- LiLuO2 [#141]: r2SCAN meta-GGA volume 11.9 Å3/atom
- BaRu4Sb12 [#204]: r2SCAN meta-GGA volume 24.3 Å3/atom
- CuSnTaS5 [#11]: r2SCAN meta-GGA volume 22.1 Å3/atom
- NaNiH2 [P4/mmm]: r2SCAN meta-GGA volume 9.5 Å3/atom
- NH4In2I3 [#156]: rev-vdW-DF2 volume 22.6 Å3/atom
- KSb(PO4)2 [#148]: r²SCAN+rVV10 volume 13.3 Å3/atom
- Li2BeSiS4 [I-4]: HSE06 hybrid DFT volume 17.7 Å3/atom
- gallium selenide [#12]: r²SCAN+rVV10 volume 25.0 Å3/atom; vs expt.: GaSe (P63/mmc): volume 24.24 Å³/atom (diffraction)
- 1T-platinum diselenide [#164]: HSE06+D3 volume 19.1 Å3/atom; vs expt.: volume 20.18 Å³/atom (diffraction)
- RaHgO2 [#166]: r²SCAN+rVV10 volume 25.2 Å3/atom
- BiMg2VO6 [#63]: r2SCAN meta-GGA volume 13.3 Å3/atom
- BaCaPt [#62]: DFT (PBEsol) volume 29.3 Å3/atom